Simulation summary

According to PBEsol, CdZnGaAl2 [No. 107] (remark: without LO-TO splitting) has a highest-frequency Γ mode without LO–TO splitting of 300 cm^-1.
According to LDA, AlSb [No. 136] (remark: without LO-TO splitting) has a highest-frequency Γ mode without LO–TO splitting of 334 cm^-1. When AlSb (F-43m) is measured, the highest zone-centre phonon is 319 cm⁻¹ (infrared reststrahlen reflectivity).
According to r2SCAN, Ni3Cu [No. 139] (remark: without LO-TO splitting) has a highest-frequency Γ mode without LO–TO splitting of 294 cm^-1.
At the r2SCAN level, PbHgSTe [No. 25] (on the lattice of CdHgSTe) (remark: without LO-TO splitting) shows a highest-frequency Γ mode without LO–TO splitting of 282 cm^-1.
At the rVV10 level, TiMnTe4 [P-3m1] (+2.25% shear strain between [11-20] and [0001]) (remark: without LO-TO splitting) shows a highest-frequency Γ mode without LO–TO splitting of 258 cm^-1.
At the PBEsol level, GaAl7N8 [No. 156] (remark: without LO-TO splitting) shows a highest-frequency Γ mode without LO–TO splitting of 854 cm^-1.
According to PBEsol, ScGe2TaO8 [No. 119] (remark: without LO-TO splitting) has a highest-frequency Γ mode without LO–TO splitting of 911 cm^-1.
According to r2SCAN+D3(BJ), ICl [P21/c] (remark: without LO-TO splitting) has a highest-frequency Γ mode without LO–TO splitting of 327 cm^-1.
At the PET-OMat-S (machine-learned potential) level, WC-type TaC [P-6m2] (+3.38% shear strain between [11-20] and [1-100]) (remark: without LO-TO splitting) shows a highest-frequency Γ mode without LO–TO splitting of 495 cm^-1.
According to r2SCAN, LiCd2AlSe4 [No. 82] (at 8 GPa) (remark: without LO-TO splitting) has a highest-frequency Γ mode without LO–TO splitting of 482 cm^-1.
At the N12 level, ScInS2 [No. 194] (-3% biaxial strain in the (0001) plane) (remark: without LO-TO splitting) shows a highest-frequency Γ mode without LO–TO splitting of 387 cm^-1.
According to PET-OMat-S (machine-learned potential), ScFeB2O6 [No. 148] (remark: not the ground state; without LO-TO splitting) has a highest-frequency Γ mode without LO–TO splitting of 1190 cm^-1.
According to PBEsol, Lu2InSn3O6 [No. 12] (remark: without LO-TO splitting) has a highest-frequency Γ mode without LO–TO splitting of 549 cm^-1.
According to PBEsol, TlInS2-II (remark: without LO-TO splitting) has a highest-frequency Γ mode without LO–TO splitting of 268 cm^-1.
According to GFN1-xTB (tight binding), InGa4AlP6 [No. 156] (remark: without LO-TO splitting) has a highest-frequency Γ mode without LO–TO splitting of 398 cm^-1.
According to PBEsol, In4GaP5 [No. 82] (-3% uniaxial strain along [100]) (remark: without LO-TO splitting) has a highest-frequency Γ mode without LO–TO splitting of 356 cm^-1.
At the GFN1-xTB (tight binding) level, Pb4CdSe2Te3 [No. 160] (remark: without LO-TO splitting) shows a highest-frequency Γ mode without LO–TO splitting of 179 cm^-1.
At the PBEsol level, GaAl2N3 [No. 44] (+2% biaxial strain in the (001) plane) (remark: without LO-TO splitting) shows a highest-frequency Γ mode without LO–TO splitting of 699 cm^-1.
At the r2SCAN level, AgSn2 [No. 58] (remark: without LO-TO splitting) shows a highest-frequency Γ mode without LO–TO splitting of 168 cm^-1.
According to SG4, CdS [No. 160] (remark: without LO-TO splitting) has a highest-frequency Γ mode without LO–TO splitting of 294 cm^-1. In the lab, CdS (F-43m) shows a highest zone-centre phonon of 246 cm⁻¹ (film, 4.1 nm, 100 K, in situ resonant Raman).
At the PBEsol level, Hf2MoTiN2 [No. 38] (remark: without LO-TO splitting) shows a highest-frequency Γ mode without LO–TO splitting of 624 cm^-1.
At the HSE06 level, MgTiCuZn [No. 216] (+3% biaxial strain in the (110) plane) (remark: without LO-TO splitting) shows a highest-frequency Γ mode without LO–TO splitting of 286 cm^-1.
At the MACE-MPA-0 (machine-learned potential) level, Ti5Cu3 [No. 123] (remark: without LO-TO splitting) shows a highest-frequency Γ mode without LO–TO splitting of 278 cm^-1.
According to PBEsol+D3(BJ), CaO (remark: without LO-TO splitting) has a highest-frequency Γ mode without LO–TO splitting of 293 cm^-1. When CaO (Fm-3m) is measured, the highest zone-centre phonon is 311 cm⁻¹.
At the r2SCAN level, cubic LaFeO3 (remark: without LO-TO splitting) shows a highest-frequency Γ mode without LO–TO splitting of 625 cm^-1. Experimentally, LaFeO3 (Pnma) has a highest zone-centre phonon of 642 cm⁻¹ (at 80 K, by Raman scattering, on a powder).
At the HSE06 level, HfPtCuZn [No. 216] (remark: without LO-TO splitting) shows a highest-frequency Γ mode without LO–TO splitting of 165 cm^-1.
According to r2SCAN, LaSeF [No. 194] (remark: without LO-TO splitting) has a highest-frequency Γ mode without LO–TO splitting of 300 cm^-1.
At the SOGGA level, BaVO2H [No. 123] (remark: without LO-TO splitting) shows a highest-frequency Γ mode without LO–TO splitting of 967 cm^-1.
At the r2SCAN level, Sr2TlIO6 [R3] (remark: without LO-TO splitting) shows a highest-frequency Γ mode without LO–TO splitting of 675 cm^-1.
According to PBEsol+SOC, MgPtCuGa [No. 216] (remark: without LO-TO splitting) has a highest-frequency Γ mode without LO–TO splitting of 299 cm^-1.
At the r2SCAN level, Ga3P2Sb [I-4m2] (at 1.5 GPa) (remark: without LO-TO splitting) shows a highest-frequency Γ mode without LO–TO splitting of 360 cm^-1. As measured, Ga3P2Sb (alloy, F-43m) has a highest zone-centre phonon of 335 cm⁻¹ (film, Raman scattering).
At the r2SCAN level, Si3Se4 [No. 55] (+1.6% uniaxial strain along [010]) (remark: without LO-TO splitting) shows a highest-frequency Γ mode without LO–TO splitting of 385 cm^-1.